Calculated properties

Ca$_{2}$BN$_{2}$Cl (R$\bar{3}$m, no. 166) by DFT-HSE06 => magnetic moment 0.00 μB/atom
perovskite PbRuO$_{3}$ (Pnma, no. 62) by DFT-r2SCAN => density 9.56 g/cm³, energy above competing phases 101 meV/atom, cohesive energy 4.66 eV/atom, states at Fermi level 0.27 per eV per atom
BeMnF4 (I41/a) by r2SCAN+U => magnetic moment 0.83 μB/atom
silica (F$\bar{4}$3m, no. 216) by DFT-r2SCAN => magnetic moment 0.00 μB/atom
CoMn$_{2}$MoO$_{6}$ (R3, no. 146) by r2SCAN+U => largest atomic moment 4.10 μB, magnetisation 0.74 T, lead of parallel spins over the best other order -28.5 meV per magnetic atom
silicon diarsenide (P$\bar{4}$, no. 81) by r2SCAN+rVV10 => magnetic moment 0.00 μB/atom
hcp nickel (P6$_{3}$/mmc, no. 194) by DFT-r2SCAN => magnetic moment 0.73 μB/atom [measured: Ni (Fm-3m): saturation moment per atom = 0.606 μB (extrapolated to 0 K)]
Y$_{2}$CuO$_{4}$ (I4/mmm, no. 139), double counting: fixed, kelvin: 600 by PBEsol+DMFT at 600 K with a fixed double counting, paramagnetic => mass enhancement by DMFT 2.2, electronic heat capacity coefficient γ by DMFT, per formula unit 3.9 mJ/(mol K²), paramagnet's largest lasting local moment along one axis by DMFT 0.2 μB, largest instantaneous local moment along one axis by DMFT 0.80 μB
CsLuCd3Te5 (R3m) by DFT-HSE06 => computed least direct gap 1.95 eV
Ra2ZrTiO6 (R3m) by r2SCANh => magnetic moment 0.00 μB/atom
RbBiFe$_{2}$O$_{5}$ (P4/mmm, no. 123) by r2SCAN+U => density 6.76 g/cm³
lead aluminate (Cm, no. 8) by DFT-PBE => volume 15.6 Å³/atom [measured: PbAl2O4 (P1): volume = 14.14 Å³/atom (diffraction)]
SrGaGeH (P3m1, no. 156) by r2SCANh => magnetic moment 0.00 μB/atom
Ca$_{2}$Cu$_{2}$In (Immm, no. 71) by DFT-r2SCAN => computed band gap 0.00 eV
Ba$_{2}$SrI$_{6}$ (P$\bar{6}$, no. 174) by DFT-HSE06 => computed least direct gap 4.01 eV
Ga2CrMoO6 (R3) by DFT-r2SCAN => largest atomic moment 2.33 μB, magnetisation 0.00 T, lead of parallel spins over the best other order -199 meV per magnetic atom